Simulation summary

CoCaLiH6 in F-43m
functional: DFT (PBEsol)
volume: 8.3 Å³ per atom

HgCs2Te in Fm-3m
functional: rMS-RPBEl
volume: 51.7 Å³ per atom

Cd4BeS5 in I-4m2
functional: DFT (PBEsol)
volume: 22.3 Å³ per atom

LaYSc2Ge2O10 in C2
functional: DFT (PBEsol)
volume: 12.9 Å³ per atom

SnSeS4 in P2/m
functional: r²SCAN+rVV10
volume: 22.2 Å³ per atom

Al5CuTi4 in P-6m2
functional: hybrid DFT (HSE06)
volume: 15.9 Å³ per atom

TiSe2 in P2_1/c
functional: SevenNet-0+D3(BJ) (machine-learned potential)
remark: doubtful: it relaxed to a cell whose proportions differ from the given one's by over 8%
volume: 19.6 Å³ per atom
experiment: TiSe2 (P-3m1): volume 21.60 Å³/atom (diffraction)

AlGaN2 in R-3m, at 4.5 GPa
functional: PET-OMAD-S (machine-learned potential)
volume: 8.7 Å³ per atom

Mg2C in Fm-3m, under biaxial strain of -1.5% in the (001) plane
functional: hybrid DFT (HSE06)
volume: 12.8 Å³ per atom

rock-salt CaO in Fm-3m, -0.8% uniaxial strain along [110]
functional: rigid-ion Morse (force field)
volume: 13.6 Å³ per atom
experiment: unstrained CaO (Fm-3m): volume 13.97 Å³/atom (293 K, diffraction)

Li2ZrY in Fm-3m
functional: hybrid DFT (HSE06)
volume: 22.2 Å³ per atom

Nb2HfSi2C5 in P3m1
functional: DFT (r2SCAN)
volume: 13.0 Å³ per atom

TiCu2Fr2Te4 in C222
functional: PET-MAD-S 1.6+D3(BJ) (machine-learned potential)
volume: 33.0 Å³ per atom

SnGeSeTe in P4mm
functional: DFT (r2SCAN)
remark: doubtful: the cell's symmetry or starting geometry may have kept it from a lower structure
volume: 28.2 Å³ per atom

InYGe2O7 in C2, under biaxial strain of -2% in the (001) plane
functional: PET-OMAD-S (machine-learned potential)
volume: 13.2 Å³ per atom

GaB2P3 in P3m1
functional: DFT (LDA)
volume: 13.9 Å³ per atom

Mn2SnS4 in Cmmm
functional: hybrid DFT (HSE06)
volume: 20.5 Å³ per atom

ScTeSe in P1
functional: HSE03
volume: 24.2 Å³ per atom

AgRb3Br2 in I4/mmm
functional: MS0
volume: 44.2 Å³ per atom

Zn3Hg3Cd2Te8 in P3m1
functional: PET-MAD-S 1.6 (machine-learned potential)
volume: 32.8 Å³ per atom

K2SrSnS4 in I-42m
functional: WC
volume: 26.1 Å³ per atom

ZnHgBe2Te4 in P3m1
functional: DFT (PBEsol)
volume: 26.5 Å³ per atom

Cu5In in P-62m
functional: SevenNet-0 (machine-learned potential)
volume: 13.5 Å³ per atom

AuZr2P in Amm2
functional: DFT (r2SCAN)
volume: 18.9 Å³ per atom